Calculations on a neutral N vacancy (site 4 of 4) in Zn2SnGeN4 [Pc] (32-atom cell) with HSEsol yield a theoretical largest energy gap near the Fermi level of 1.478 eV, a theoretical energy gap between occupied and unoccupied states of 0.316 eV and a largest atomic spin magnetic moment of 0.093 Bohr magnetons. With DFT-PBEsol, we obtain for an oxygen dopant on a nitrogen site (O$_{\mathrm{N}}$) in δ′-dititanium nitride [No. 141] (1 in 10) a cell length a of 4.108 angstrom, a cell parameter along the c axis of 8.755 angstrom, an average bond length at the dopant site (6 nearest neighbors) of 2.067 angstrom and an atomic volume change ΔΩ/Ω$_{0}$ of -0.182 %. With DFT-PBEsol, we obtain for Cd$_{2}$Te$_{3}$Zn [No. 6] an E$_{form}$ of -0.37 eV/atom. Calculations on a neutral vacant boron site (Va$_{\mathrm{B}}$) in w-boron nitride (36-atom cell, B-rich) with SevenNet-0 (machine-learned potential) yield a ΔE$_{f}$ of 9.45 eV. With DFT-PBEsol, we obtain for a sheet of YCl [R-3m] (2 layers) a WF of 4.82 eV. Calculations on a sheet of In2TeS with DFT-HSE06 (remark: doubtful) yield a VBM depth below vacuum of 6.12 eV. With PET-OMat-S (machine-learned potential), we obtain for an aluminum dopant on a silicon site (Al$_{\mathrm{Si}}$) in sinoite (disilicon dinitride oxide) (1 in 12) a ΔE$_{sub}$ of 0.54 eV. Calculations on the orthorhombic magnesium silicon nitride (010) surface (12.9 Å film) with DFT-PBEsol yield a theoretical energy band gap of 3.01 eV. Experimentally, bulk MgSiN2 (wurtzite-type superstructure, orthorhombic, Pna21) has a band gap of 5.6 eV (powder, X-ray absorption and emission spectroscopy). With DFT-PBEsol, we obtain for the (001) surface of ZrGeSi [C2/c] (4.5 Å film) a density of states within about 0.2 eV of the Fermi energy of 0.683 states/eV per atom. With HSE06@PBE, we obtain for an atomically thin sheet of H$_{2}$MgO$_{2}$ a CBM depth below vacuum of 0.97 eV. Calculations on a boron dopant on a silicon site (B$_{\mathrm{Si}}$) (next to 2 Ge and 2 Si) in CGeSi$_{2}$ [No. 25] (1 in 16) with DFT-r2SCAN yield a cell length a of 3.383 angstrom, a b-axis length of 3.517 angstrom, a cell parameter along the c axis of 5.052 angstrom, an average bond length at the dopant site (4 nearest neighbors) of 2.038 angstrom and an atomic volume change ΔΩ/Ω$_{0}$ of -3.192 %. With DFT-PBEsol, we obtain for the (11-20) surface of Ti2CN [R-3m] (7.5 Å film) a specific surface energy of 3.44 J/m^2. Calculations on the (0001) surface of α-quartz SiO2 [P3221] (16.4 Å film) with SevenNet-l3i5+D3(BJ) (machine-learned potential) yield a specific surface energy of 2.40 J/m^2. In the lab, SiO2 (quartz, P3121) shows a mean surface energy of 0.78 J/m² (powder). With DFT-r2SCAN, we obtain for the beta-gallium oxide (100) surface [No. 12] (11.9 Å film) a CBM depth below vacuum of 4.51 eV. As measured, the (100) surface of Ga2O3 (C2/m) has an electron affinity of 4 eV (single crystal, (100) face, photoemission spectroscopy). With DFT-r2SCAN, we obtain for the Nb$_{3}$Te$_{4}$ (0001) surface [No. 176] (7.3 Å film) a density of states within about 0.2 eV of the Fermi energy of 0.594 states/eV per atom. With rev-vdW-DF2, we obtain for GeMgO$_{6}$Si$_{2}$ [No. 146] a mean atomic volume of 11.7 Å^3/atom. Calculations on a (10$\bar{1}$0) thin film of gallium arsenide (about 10 Å thick, with N for the outermost As) with DFT (LDA) yield a CBM depth below vacuum of 5.00 eV. With DFT-PBE, we obtain for TiSe [Pnma] a mean atomic volume of 17.6 Å^3/atom. When it is measured, the volume is 17.56 Å³/atom (diffraction). With mBJ, we obtain for an oxygen dopant on a fluorine site (O$_{\mathrm{F}}$) in elpasolite-type AgCs$_{2}$F$_{6}$In (16.7% O) a cell spin magnetic moment of 1 Bohr magnetons and a largest atomic spin magnetic moment of 0.444 Bohr magnetons. Calculations on AgNaSc$_{2}$Se$_{2}$Te$_{2}$ [No. 123] with PET-MAD-S 1.6 (machine-learned potential) yield a mean atomic volume of 24.2 Å^3/atom. With WC, we obtain for the (010) surface of orthorhombic InS [Pnnm] (21.4 Å film) a WF of 4.39 eV. With WC, we obtain for a (100) film of Zr2Zn (about 8 Å thick, with Cu for the outermost Zn) a density of states within about 0.2 eV of the Fermi energy of 1.190 states/eV per atom. Calculations on the WZ indium phosphide (10$\bar{1}$0) surface (10.9 Å film) with DFT-PBEsol yield a CBM depth below vacuum of 4.16 eV. When InP (F-43m) is measured, the electron affinity is 4.4 eV (approximate value). With DFT-PBE, we obtain for neutral interstitial germanium (Ge$_{\mathrm{i}}$) in Ge$_{5}$Si [No. 146] (24-atom cell) (remark: doubtful: the moment doesn't fit the electron count, so bands are partly filled on this k-mesh) a cell spin magnetic moment of 0.696 Bohr magnetons and a largest atomic spin magnetic moment of 0.056 Bohr magnetons.